Computed values

HSE06 gives Ta2Al (#63) an atomic volume of 17.2 Å³/atom.
HSE06 predicts that A15 V3Ge (Pm-3n) (+2.4% uniaxial strain along [110]) has an atomic volume of 13.2 Å³/atom. Measurements on unstrained V3Ge (Pm-3n) find a volume of 13.55 Å³/atom (diffraction).
PET-OMAD-S (machine-learned potential) predicts that Cd4As5P3 (#3) has an E_form of -0.05 eV atom⁻¹.
HSE06 gives AgPbSeF (#129) (-1% biaxial strain in the (001) plane) a calculated smallest valence-to-conduction band gap at the same k-point of 2.404 eV.
PET-OMat-S (machine-learned potential) gives Rb4SSe (#123) a Hill shear modulus of 6.81 GPa, a Young's modulus E in the Hill approximation of 17.66 GPa, a C11 of 22.71 GPa, a C12 of 11.85 GPa, a C13 of 8.53 GPa and a C33 of 27.00 GPa.
GLLB-SC predicts that strontium hafnium oxide (SrHfO3) (#148) has a calculated band gap Eg of 8.31 eV. Experiment gives SrHfO3 (cubic perovskite, Pm-3m) a band gap of 6.1 eV.
r2SCAN predicts that L12 TiAl3 (Pm-3m) (+1% biaxial strain in the (001) plane) has an atomic volume of 15.7 Å³/atom.
GAM gives In5AlP4Sb2 (#156) a bulk modulus B of 47 GPa.
PBEsol predicts that Sc3Zn2Ga (#164) has a C33 of 190.4 GPa, a C44 of 42.12 GPa, a Drude plasma energy ħω_p averaged over directions of 3.577 eV, an unscreened plasma energy in the basal plane of 3.612 eV, a ħω_p,c of 3.506 eV and an orientationally averaged ρλ figure of merit of 13.20 10⁻¹⁶ Ω m².
MS-PBEl gives cristobalite-type AlPO4 (I-4) (-3% biaxial strain in the (001) plane, other dimensions held) an E_strain of 5.330 meV per atom and a mean biaxial stress (tension positive) of -1.361 GPa.
r2SCAN predicts that HfNb5Pd2 (#71) (+2% biaxial strain in the (100) plane) has a unit-cell parameter a of 3.426 Å, a unit cell dimension b of 4.500 Å, a c-axis length of 18.36 Å, a density of 10.04 g cm⁻³, an average nearest-neighbor distance ⟨dNN⟩ of 2.781 Å and a minimum distance from Pd to its nearest neighbors of 2.751 Å.
r2SCAN gives ReRh2 (#63) a longest Rh bond length in the first coordination shell of 2.766 Å.
r2SCAN gives KRhS2 (#166) an atomic volume of 19.9 Å³/atom.
SevenNet-l3i5 (machine-learned potential) gives Ca2Ir3As (#166) a bulk modulus B of 113 GPa.
r2SCAN gives RbKBaSnI6 (#146) a low-frequency dielectric constant of 10.0.
DD-r2SCANH predicts that Na2HfI6 (#148) has a calculated band gap Eg of 4.03 eV.